Simulation summary

We ran vdW-DF-C09 on cadmium monoantimonide (Pbca, no. 61) (+0.5% equibiaxial strain in (001)) (remark: doubtful: so small a gap may close between the k-points) and found that its computed energy gap is 0.03 eV. Experiment gives unstrained CdSb (Pbca) a band gap of 0.5 eV. We ran SevenNet-l3i5+D3(BJ) (machine-learned potential) on cubic barium titanium oxide and found that its atomic volume is 12.9 Å³/atom. Experimentally, it has a volume of 13.61 Å³/atom (diffraction). We ran PBE on ordered In0.5Al0.5P (F-43m, no. 216) and found that its density ρ is 3.597 g/cm³, its ⟨d_NN⟩ is 2.440 Å and its a is 11.46 Å. We ran PBE on Sc2MnS4Cl2 (I4/mmm, no. 139) (sheared by +0.75% between the [110] and [001] axes) and found that its ⟨d_NN⟩ is 2.392 Å, its distance from sulfur to the closest atom in its first coordination shell is 2.289 Å and its largest S–ligand distance in the first coordination shell is 2.532 Å. When a sheet of HfPtSe4 is calculated with PBE, the conduction band minimum below the vacuum level is 4.94 eV. We ran PBEsol on ordered MnP0.5As0.5 (Pmn21, no. 31) (-3% equibiaxial strain in (001)) and found that its a is 3.134 Å, its b lattice parameter is 5.141 Å, its unit-cell edge length c is 6.016 Å, its density ρ is 7.394 g/cm³, its ⟨d_NN⟩ is 2.265 Å and its distance from arsenic to the closest atom in its first coordination shell is 2.310 Å. When a 2D form of SnPtSe4 is calculated with PBE0@PBE, the computed lowest direct bandgap is 2.486 eV. We ran AM05 on TaWMoP3 (R3, no. 146) and found that its computed energy gap is 0.00 eV. When zinc-blende AlP (F-43m) (-3% biaxial strain in the (110) plane) is calculated with PET-OMat-S (machine-learned potential) (remark: without LO-TO splitting), the highest Γ-point phonon frequency is 453 1/cm. Experimentally, unstrained AlP (zincblende, F-43m) has a zone-centre TO phonon of 54.62 meV (300 K). We ran PBEsol on Hf2GeSiO8 (C2, no. 5) and found that its formation energy is -2.82 eV/atom. We ran RPBE on Ta2S5 (Pbam) (remark: doubtful) and found that its hole conductivity effective mass (directional harmonic mean) is 0.674 mₑ. When cadmium(II) sulfide (P63mc, no. 186) (under 4.5 GPa) is calculated with PBE0@PBE, the computed energy gap is 2.80 eV. In the lab, CdS (hexagonal (greenockite)) at ambient pressure shows a band gap of 2.42 eV (direct).